Formula	Symmetry	System	Theory	Result	expt.
Sc<sub>4</sub>Se<sub>3</sub>SCl<sub>4</sub>	Cmm2	-	DD-RSH-CAM with spin-orbit coupling	calculated band gap 3.1 eV	-
Ba<sub>2</sub>SrH<sub>4</sub>Cl<sub>2</sub>	I4/mmm	-	PBEsol ΔSCF, scaled to measurement	estimated energy of Ce³⁺'s lowest 4f-5d absorption 2.16 eV	-
La<sub>8</sub>Ta<sub>6</sub>WSiO<sub>32</sub>	P1	-	r2SCANh	formation energy -3.4 eV/atom	-
tellurium(IV) oxide	C2/c	-	r2SCAN+rVV10	calculated band gap 2.7 eV	TeO2 (P43212): band gap = 3.69 eV (powder, 295 K, diffuse reflectance)
LaCu<sub>2</sub>Si	P6<sub>3</sub>/mmc	(11-24) surface	r2SCAN meta-GGA	work function 3.5 eV	-
SrCaHf<sub>2</sub>O<sub>6</sub>	P4<sub>2</sub>/nmc	-	r2SCAN+rVV10	volume 13 Å³/atom	-
SrZrVGeO	P4/nmm	-	r2SCAN meta-GGA	formation energy -1.6 eV/atom	-
K<sub>2</sub>Na<sub>2</sub>TlHg<sub>2</sub>VS<sub>8</sub>	P2	-	r2SCAN+rVV10	shear modulus 11 GPa; Young's modulus 29 GPa	-
Y<sub>2</sub>(CN<sub>2</sub>)NCl	Cmmm	-	r2SCAN meta-GGA	volume 16 Å³/atom	-
K<sub>2</sub>TaNbO<sub>6</sub>	P4mm	-	r2SCAN meta-GGA	density 5.80 g/cm³; energy above competing phases 2 meV/atom; cohesive energy 6.16 eV/atom	-
Zr<sub>2</sub>GaSi<sub>2</sub>Sb	Cmcm	-	r2SCAN meta-GGA	bulk modulus 114 GPa	-
Co<sub>3</sub>Pt	Amm2	-	r2SCAN meta-GGA	formation energy -0.1 eV/atom	-
Bi<sub>4</sub>Ti<sub>9</sub>O<sub>18</sub>	P-1	-	DFT (PBEsol)	magnetic moment 0.0 μB/atom	-
HgAs<sub>2</sub>	P-3m1	-	HSE06 hybrid DFT	calculated band gap 0.4 eV	-
LaPt<sub>4</sub>Au	F-43m	(100) surface	r2SCAN meta-GGA	surface energy 1.6 J/m2	-
TiCoGa<sub>5</sub>	P4/mmm	-	BEEF-vdW	magnetic moment 0.0 μB/atom	-
TiVInC	P6<sub>3</sub>mc	-	r2SCAN meta-GGA	density 6.63 g/cm³; energy above competing phases 4 meV/atom; cohesive energy 5.45 eV/atom; states at Fermi level 0.49 per eV per atom	-
HgMoTe<sub>2</sub>	P6<sub>3</sub>/mmc	-	r2SCAN+rVV10	density 8.55 g/cm³; energy above competing phases 28 meV/atom; cohesive energy 3.14 eV/atom	-
Ti<sub>6</sub>Ir<sub>2</sub>C<sub>5</sub>	R-3m	-	r2SCAN meta-GGA	bulk modulus 256 GPa	-
orthorhombic perovskite cupric selenite	-	-	r2SCAN+U	shear modulus 40 GPa; Young's modulus 99 GPa	-
MAB phase Mn2AlB2	Cmmm	elements: metals	r2SCAN meta-GGA	energy of the cheapest swap of two unlike atoms 1.81 eV	-
KHf<sub>8</sub>S<sub>10</sub>	Pmm2	-	a learned potential, on a structure that the potential relaxed and DFT didn't	volume by a learned potential, on a structure that it relaxed and DFT didn't 19.36 Å³ per atom; formation energy by a learned potential, on a structure that it relaxed and DFT didn't -1.692 eV per atom; energy above rivals by a learned potential, on a structure that it relaxed and DFT didn't 84 meV per atom	-
BiInS	C2/m	-	HSE06 hybrid DFT	calculated least direct gap 0.79 eV; calculated band gap with spin-orbit coupling 0.20 eV	-
Ta<sub>2</sub>AlSi<sub>2</sub>	P4/mbm	-	r2SCAN meta-GGA	magnetic moment 0.0 μB/atom	-